First-principles data

We ran GGA-PBE on cubic Rb₃Sb and found that its electron band mass is 0.09 m_0.
We ran GGA-PBEsol on Al2PAs [P3m1] (+1.5% biaxial strain in the (0001) plane) (remark: without LO-TO splitting) and found that its maximum zone-center phonon frequency (no LO-TO splitting) is 451 1/cm.
When dicopper oxide [Pn3̄m] (+4.5% shear strain between [001] and [110]) is calculated with rigid-ion Morse (force field) (remark: without LO-TO splitting), the maximum zone-center phonon frequency (no LO-TO splitting) is 708 1/cm. In the lab, unstrained Cu2O (cuprite, Pn-3m) shows a highest zone-centre phonon of 605 cm⁻¹ (single crystal, infrared reflectance with Kramers-Kronig transformation).
When Al₃Sc₂Ta₂ [P6/mmm] is calculated with PET-MAD-S 1.6 (machine-learned potential), the mean atomic volume is 18.1 Å³ per atom.
When BaO₆Pb₂Sr [Cmmm] is calculated with SevenNet-0 (machine-learned potential), the B0 is 101 GPa.
We ran rigid-ion Morse (force field) on CaO₆SrZr₂ [P4mm] (remark: doubtful; without LO-TO splitting) and found that its maximum zone-center phonon frequency (no LO-TO splitting) is 920 1/cm.
We ran PBEsol+U on manganese metagermanate [R3c] (at 2.5 GPa) (remark: not the ground state) and found that its mean atomic volume is 10.0 Å³ per atom. When MnGeO3 (Pbca) at ambient pressure is measured, the volume is 12.07 Å³/atom (diffraction).
We ran DFT-LDA on Mn2PCl [P4mm] (remark: doubtful) and found that its density of states N(E) averaged over approximately EF ± 0.4 eV is 0.863 states/eV per atom.
When Pb₂Sb₂SnTe₆ [R3m] is calculated with rev-vdW-DF2, the crystal density is 6.900 g cm⁻³, the mean nearest-neighbour distance is 3.054 angstrom, the length of lattice vector a is 4.439 angstrom, the unit-cell parameter c is 65.24 angstrom and the average Pb-site bond length (3 nearest neighbors) is 3.059 angstrom.
When CuIr [P4/mmm] is calculated with r2SCAN meta-GGA, the mean atomic volume is 13.1 Å³ per atom.
We ran LAK on BiGaPd₄Y₄ [P4/m] (remark: doubtful) and found that its density of states N(E) averaged over approximately EF ± 0.2 eV is 0.522 states/eV per atom.
When GeO₈Si₂Sn [Pmmm] is calculated with MACE-MPA-0 (machine-learned potential), the mean atomic volume is 9.6 Å³ per atom.
When GeHfSi [Fdd2] (at 1.5 GPa) is calculated with GGA-PBE, the length of lattice vector a is 5.137 angstrom, the lattice parameter b is 9.021 angstrom, the unit-cell parameter c is 8.760 angstrom, the crystal density is 9.137 g cm⁻³, the mean nearest-neighbour distance is 2.678 angstrom and the average Hf-site bond length (10 nearest neighbors) is 2.852 angstrom.
We ran revPBE on C₃GeSi₄ [Cm] (+1.5% uniaxial strain along [010], other dimensions held) and found that its calculated band-gap energy is 0.00 eV.
When N₄NbTaTi₂ [R3m] (-1.6% biaxial strain in the (0001) plane) is calculated with PET-OMAD-S (machine-learned potential), the mean atomic volume is 9.8 Å³ per atom.
We ran DFT-LDA on Mg₂PdZn [P4/mmm] (remark: doubtful) and found that its mean magnitude of the group velocity on the Fermi surface is 9.818 10⁵ m/s.